PET-MAD, in a cluster expansion on structures that the potential relaxed and DFT didn't run on BaMg2PbSn (P4/nmm), pair: Pb Sn finished: disordering temperature T_dis (MLIP-CE) = 470 K, temperature at which the structure becomes fully disordered in a cluster expansion trained on machine-learning potential energies = 3390 K, antisite fraction at 1000 K from an MLIP-based cluster expansion = 33.9 %, chemical ordering energy from a cluster expansion fitted to a machine-learning potential = 11 meV/atom
r2SCAN+rVV10, from the Fermi surface run on Ca-Zn-Ga compound Ca2ZnGa2 (No. 63) finished: mean plasma frequency = 4.39 eV
hybrid DFT (HSE06) run on KHf2N3 (I4/mmm) finished: calculated min. direct gap = 2.54 eV, D_calc = 7.91 g/cm³
r2SCAN+rVV10 run on potassium zinc titanium selenide (K2ZnTiSe4) (No. 4) finished: heat of formation = -1.21 eV/atom
phonons alone in r2SCAN, at 300 K run on Ca-Mg-Pd-Ag compound CaMg2PdAg2 (No. 164) finished: r2SCAN electron mean free path at room temperature = 7.9 nm
hybrid DFT (HSE06) run on cesium copper sulfide (CsCu5S3) (No. 51) finished: calculated min. direct gap = 1.23 eV [experiment: band gap 1.41 eV (UV-vis diffuse reflectance)]
DFT (r2SCAN) run on sodium palladium arsenide (Na2PdAs2) (No. 63) finished: optical dielectric constant = 12.45, lowest Γ-point optical vibrational wavenumber = 21 1/cm, top of the phonon spectrum at Γ with the LO–TO correction applied = 297 1/cm
DFT (r2SCAN) run on rubidium potassium tungsten oxide (RbKWO4) (No. 156) finished: heat of formation = -2.35 eV/atom
r2SCAN+rVV10 run on Li-La-Rh compound LiLa2Rh (No. 225) finished: volume per atom = 24.2 Å3/atom
r2SCAN with spin-orbit coupling run on NaCd2SbTe (No. 164) finished: valence-band-edge spin splitting calculated with r²SCAN = 0.000 meV, r2SCAN-calculated Rashba SOC parameter α of the VB edge = 0.00 eV Å, conduction-band-edge spin splitting calculated with r²SCAN = 0.000 meV, r2SCAN Rashba coefficient αR at the CBM = 0.00 eV Å, ΔE_valley (VBM, r2SCAN) = 0.000 meV
HSE06 with spin-orbit coupling run on AgPbSeI (P3m1) finished: offset of the smallest direct gap above the band gap from the HSE06 hybrid functional with spin-orbit interaction = 0.05 eV, ΔE_valley (VBM, HSE06) = 0.000 meV
a calculation of effective masses (r2SCAN on HSE06's structure, without spin-orbit coupling) run on LuMg4O4N (No. 139) finished: energy separation between the highest and second-highest valence bands at the VBM k-point = 0.00 eV, minimum CB to CB+1 separation ΔE_min around the CBM = 0.91 eV, closest approach in energy of the top valence band to the next lower band around the VBM = 0.00 eV, average effective mass of the heavier carrier (r2SCAN) = 0.29 m_0